Calculated properties

r2SCAN predicts that SnTaO₃ in No. 5 has an atomic volume of 16.7 Å3/atom. Experimentally, SnTaO3 (Pm-3m) has a volume of 11.68 Å³/atom (diffraction).